Calculated properties

[MACE-MPA-0 (machine-learned potential)] ScTaO4 (Cmc21) (remark: without LO-TO splitting): ω_max(Γ) = 955 1/cm
[PBEsol] NbMoV2O8 (Pmmm): net magnetic moment μ = 0.31 μ_B/atom
[vdW-DF-cx] Pt2SSe3 (P21/m) (remark: doubtful: it relaxed to a cell whose proportions differ from the given one's by over 8%): N(E) within ~0.4 eV of EF = 0.202 states/eV per atom
[PET-OMat-S (machine-learned potential)] RuRhNi (I4mm) (remark: without LO-TO splitting): ω_max(Γ) = 252 1/cm
[PET-MAD-S 1.6 (machine-learned potential)] 3C-SiC (F-43m): average volume per atom = 10.3 A^3/atom [experiment: volume 10.35 Å³/atom (diffraction)]
[HSE06@PBE] Rh2S3 (R-3c): theoretical minimum direct band gap = 1.335 eV [experiment: Rh2S3 (Pbcn): band gap 0.8 eV (300 K, thermal activation)]
[PET-OMAD-S (machine-learned potential)] NaTl-type LiZn (Fd-3m): incompressibility = 47 GPa
[LDA] Ni2B (I4/mcm): N(E) within ~0.2 eV of EF = 0.588 states/eV per atom
[PET-OMat-S (machine-learned potential)] BaCuAlH6 (F-43m): C11 = 44.65 GPa, C12 = 57.05 GPa, C44 = 35.29 GPa
[LDA] MgZnAl4O8 (F-43m), +2.25% biaxial strain in the (001) plane: hole effective mass mh* harmonically averaged over directions = 1.196 m₀
[PET-OMAD-S (machine-learned potential)] alpha-Sn (Fd-3m): modulus of rigidity (Hill average) = 18.45 GPa, Hill-averaged Young's modulus = 48.27 GPa, C11 = 57.82 GPa, C12 = 33.87 GPa, C44 = 24.66 GPa, VRH Poisson's ratio = 0.308 [experiment: C11 69.1 GPa (α (diamond cubic)), C12 29.3 GPa (gray tin), C44 36 GPa (gray tin (α), single crystal); Sn (I41/amd): shear modulus 20 GPa, Young's modulus 49.9 GPa (cast), Poisson's ratio 0.36]
[PBE] SrPbTi2O6 (I4mm): lowest ω_opt(Γ) (< 0 if imaginary) = 74.93 1/cm, ⟨ε∞⟩ = 6.281, long-wavelength refractive index n∞ averaged over polarisation directions = 2.506, birefringence n∥ − n⊥ relative to the optic axis = -0.149 [experiment: Pb0.5Sr0.5TiO3 (alloy): refractive index 2.27 (film, at 532 nm)]
[LDA] MgP2O6 (C2/c): average volume per atom = 11.1 A^3/atom
[GFN1-xTB (tight binding)] NbWS3Se (P3m1), -2% biaxial strain in the (0001) plane: average volume per atom = 16.5 A^3/atom
[r2SCAN+D4] KMgSb (P4/nmm): average volume per atom = 31.6 A^3/atom [experiment: volume 31.65 Å³/atom (diffraction)]
[PBE] TaNb3N4 (C2) (remark: doubtful: the k-points may have missed a band edge, or a crossing of bands): theoretical E_gap = 0.39 eV
[PBE] CsCuO (Cmcm): formation energy from the elements = -0.98 eV per atom
[LDA] PbSi4CGe4 (Imm2), +3% biaxial strain in the (001) plane: N(E) within ~0.2 eV of EF = 0.117 states/eV per atom, strain energy = 13.67 meV/atom, direction-averaged in-plane stress σip (positive for tension) = 3.783 GPa
[PBE+D3] SnO2 (R32) (remark: without LO-TO splitting): ω_max(Γ) = 783 1/cm [experiment: SnO2 (rutile, P42/mnm): highest zone-centre phonon 779.2 cm⁻¹ (powder, Raman)]
[PET-OMat-S (machine-learned potential)] Fe4PtNi2 (R-3m): formation energy from the elements = 0.01 eV per atom
[PBEsol] Fe7Co4Ni3 (P4mm): average volume per atom = 11.0 A^3/atom
[MACE-MPA-0 (machine-learned potential)] CaAl2C2 (P2/m): modulus of rigidity (Hill average) = 53.92 GPa, Hill-averaged Young's modulus = 137.8 GPa, VRH Poisson's ratio = 0.278, polycrystalline P-wave velocity = 8.110 km/s, vt (polycrystal) = 4.496 km/s, Debye temperature from elastic constants = 608.7 K
[PBE] Cu3Au-type Pt3Sn: incompressibility = 195 GPa
[r²SCAN] Si2CGe (P-4m2), +1% uniaxial strain along [110]: a = 3.498 Å, c lattice constant = 9.908 Å, ρ_calc = 3.858 g/cm³, average nearest-neighbor distance = 2.112 Å, distance from germanium to the closest atom in its first coordination shell = 2.292 Å, longest Ge–X distance (X = first-shell neighbor) = 2.305 Å
[rSCAN] SrHf5 (P2/m): theoretical E_gap = 0.00 eV
[PBE+D4] Bi2Sb2Se3Te3 (R3m), -1% biaxial strain in the (0001) plane (remark: doubtful: the gap is so narrow that the bands may be inverted): hole effective mass mh* harmonically averaged over directions = 0.124 m₀
[vdW-DF-cx] Li2CuSb (Fm-3m): N(E) within ~0.2 eV of EF = 0.317 states/eV per atom, ⟨vF⟩ = 6.443 10⁵ m/s, C11 = 40.61 GPa, C12 = 56.22 GPa, C44 = 56.22 GPa
[GFN1-xTB (tight binding)] TiO2 (P3221), +2.4% biaxial strain in the (0001) plane, other dimensions held: strain energy = 7.222 meV/atom, direction-averaged in-plane stress σip (positive for tension) = 2.739 GPa
[PBEsol] SrPbHfTiO6 (Pmm2) (remark: doubtful): electron band mass = 0.79 m₀
[r²SCAN] Ba2TiRuO6 (Fm-3m): DOS(EF) = 0.223 states/eV per atom, electron spin polarization in an energy window around EF = -100 %, largest local spin magnetic moment μ_spin = 1.138 μB
[PBE] TaSiCSn (Pmm2), -1.5% uniaxial strain along [001] (remark: doubtful): ⟨vF⟩ = 2.934 10⁵ m/s
[PBE] Ga6As (R-3m): formation energy from the elements = 0.01 eV per atom